[GGA-PBEsol] zircon-type LuPO4 (I41/amd): lattice constant a = 6.795 Å, lattice constant c = 5.952 Å, density = 6.524 g/cm³, mean distance to the nearest neighbour = 1.665 Å, shortest distance from O to its first shell of neighbours = 1.548 Å, longest distance from O to its first shell of neighbours = 1.548 Å [measured: a = 6.79, c = 5.956 Å (298 K, diffraction), density = 6.5 g/cm³ (single crystal, Ce-activated)]
[GGA-PBEsol] trigonal ordered MgSe0.75Te0.25 (#156), +0.8% uniaxial strain along [1-100]: lattice constant a = 4.326 Å, lattice constant c = 13.84 Å, density = 3.438 g/cm³, mean distance to the nearest neighbour = 2.596 Å, shortest distance from Mg to its first shell of neighbours = 2.574 Å, longest distance from Mg to its first shell of neighbours = 2.797 Å
[LDA] orthorhombic ZnHg2Te3 (#44): lattice constant a = 4.438 Å, lattice constant b = 13.31 Å, lattice constant c = 6.298 Å, density = 7.580 g/cm³, mean distance to the nearest neighbour = 2.661 Å, shortest distance from Zn to its first shell of neighbours = 2.595 Å
[r²SCAN] cubic perovskite lead metastannate: lattice constant a = 4.076 Å, density = 9.171 g/cm³, mean distance to the nearest neighbour = 2.207 Å, shortest distance from Sn to its first shell of neighbours = 2.038 Å, longest distance from Sn to its first shell of neighbours = 2.038 Å [measured: PbSnO3 (phase not stated): density = 8.1 g/cm³]
[GGA-PBEsol] monoclinic Ru2Ba3S7 (#12), at 1 GPa: lattice constant a = 6.357 Å, lattice constant b = 6.392 Å, lattice constant c = 13.16 Å, density = 5.340 g/cm³, mean distance to the nearest neighbour = 2.520 Å, mean distance from the Ba site to its first shell of neighbours = 3.321 Å
[GGA-PBEsol] monoclinic MoZrN2 (#12), -1.6% biaxial strain in the (001) plane: lattice constant a = 14.99 Å, lattice constant b = 2.975 Å, lattice constant c = 5.794 Å, density = 8.300 g/cm³, mean distance to the nearest neighbour = 2.169 Å, shortest distance from Mo to its first shell of neighbours = 2.120 Å
[r²SCAN] Al2PSb (P3m1), -1% uniaxial strain along [11-20]: lattice constant a = 4.101 Å, lattice constant c = 6.797 Å, density = 3.490 g/cm³, mean distance to the nearest neighbour = 2.451 Å, shortest distance from Sb to its first shell of neighbours = 2.586 Å, longest distance from Sb to its first shell of neighbours = 2.664 Å
[r²SCAN] tetragonal SnInTe2 (#123): lattice constant a = 4.466 Å, lattice constant c = 6.283 Å, density = 6.478 g/cm³, mean distance to the nearest neighbour = 3.141 Å
[GGA-PBEsol] tetragonal Al5In2As7 (#119): lattice constant a = 4.099 Å, lattice constant c = 40.52 Å, density = 4.337 g/cm³, mean distance to the nearest neighbour = 2.489 Å, shortest distance from As to its first shell of neighbours = 2.464 Å, longest distance from As to its first shell of neighbours = 2.607 Å
[GGA-PBE] Cs4PbCl6 (R-3c), -1.6% biaxial strain in the (11-20) plane: lattice constant a = 13.36 Å, lattice constant c = 16.55 Å, density = 3.653 g/cm³, mean distance to the nearest neighbour = 3.143 Å, shortest distance from Pb to its first shell of neighbours = 2.914 Å, longest distance from Pb to its first shell of neighbours = 2.927 Å [measured: unstrained Cs4PbCl6 (R-3c): a = 13.182, c = 16.641 Å]
[GGA-PBEsol] cubic ordered Mg0.75Zn0.25O (#221): lattice constant a = 4.228 Å, density = 4.444 g/cm³, mean distance to the nearest neighbour = 2.114 Å, shortest distance from O to its first shell of neighbours = 2.114 Å, longest distance from O to its first shell of neighbours = 2.114 Å
[GGA-PBEsol] trigonal Al2GaIn3Sb6 (#156), -0.5% biaxial strain in the (11-20) plane: lattice constant a = 4.457 Å, lattice constant c = 21.78 Å, density = 5.288 g/cm³, mean distance to the nearest neighbour = 2.698 Å, shortest distance from Al to its first shell of neighbours = 2.647 Å, longest distance from Al to its first shell of neighbours = 2.707 Å
[PBE+D3(BJ)] trigonal Sn3S5Se (#156), at 1.5 GPa: lattice constant a = 3.677 Å, lattice constant c = 16.93 Å, density = 4.988 g/cm³, mean distance to the nearest neighbour = 2.592 Å, shortest distance from Sn to its first shell of neighbours = 2.579 Å, longest distance from Sn to its first shell of neighbours = 2.677 Å
[GGA-PBEsol] orthorhombic Cr3WO8 (#65), -0.8% biaxial strain in the (001) plane: lattice constant a = 6.281 Å, lattice constant b = 6.417 Å, lattice constant c = 5.888 Å, density = 6.546 g/cm³, mean distance to the nearest neighbour = 1.909 Å, shortest distance from Cr to its first shell of neighbours = 1.894 Å
[GGA-PBEsol] monoclinic AgLi4F5 (#12), -1.5% biaxial strain in the (001) plane: lattice constant a = 9.416 Å, lattice constant b = 2.791 Å, lattice constant c = 8.082 Å, density = 3.992 g/cm³, mean distance to the nearest neighbour = 1.979 Å, shortest distance from Li to its first shell of neighbours = 1.903 Å
[rev-vdW-DF2] WReSe4 (P-6m2): lattice constant a = 3.308 Å, lattice constant c = 12.93 Å, density = 9.296 g/cm³, mean distance to the nearest neighbour = 2.540 Å
[GGA-PBE] SnSi4C5 (P3m1): lattice constant a = 3.193 Å, lattice constant c = 13.14 Å, density = 4.166 g/cm³, mean distance to the nearest neighbour = 1.909 Å, shortest distance from Si to its first shell of neighbours = 1.855 Å, longest distance from Si to its first shell of neighbours = 1.945 Å
[GGA-PBEsol] orthorhombic Ni4CoGd (#65), +1% uniaxial strain along [100]: lattice constant a = 4.932 Å, lattice constant b = 8.243 Å, lattice constant c = 3.899 Å, density = 9.448 g/cm³, mean distance to the nearest neighbour = 2.446 Å, shortest distance from Gd to its first shell of neighbours = 2.787 Å
[GGA-PBE] orthorhombic IrFeP (#38), -1% biaxial strain in the (001) plane: lattice constant a = 3.630 Å, lattice constant b = 10.41 Å, lattice constant c = 6.062 Å, density = 12.13 g/cm³, mean distance to the nearest neighbour = 2.256 Å, shortest distance from Ir to its first shell of neighbours = 2.261 Å
[GGA-PBEsol] trigonal PtSi5C5Sn (#156), +2.4% uniaxial strain along [1-100]: lattice constant a = 3.215 Å, lattice constant c = 16.98 Å, density = 5.704 g/cm³, mean distance to the nearest neighbour = 1.934 Å, shortest distance from C to its first shell of neighbours = 1.843 Å, longest distance from C to its first shell of neighbours = 2.172 Å
[GGA-PBEsol] cubic potassium hexabromostannate(IV): lattice constant a = 10.53 Å, density = 3.851 g/cm³, mean distance to the nearest neighbour = 2.859 Å [measured: a = 10.5 Å (J1_1 (K2PtCl6 type), diffraction); K2SnBr6 (phase not stated): density = 3.783 g/cm³]
[LDA] rhombohedral TiZr6N7 (#166): lattice constant a = 3.174 Å, lattice constant c = 54.28 Å, density = 7.293 g/cm³, mean distance to the nearest neighbour = 2.235 Å, shortest distance from N to its first shell of neighbours = 2.163 Å, longest distance from N to its first shell of neighbours = 2.263 Å
[GGA-PBE] hexagonal NbHfN2 (#187): lattice constant a = 3.054 Å, lattice constant c = 5.563 Å, density = 11.06 g/cm³, mean distance to the nearest neighbour = 2.233 Å
[GGA-PBEsol] orthorhombic FePI (#31): lattice constant a = 3.543 Å, lattice constant c = 5.860 Å, density = 6.697 g/cm³, mean distance to the nearest neighbour = 2.352 Å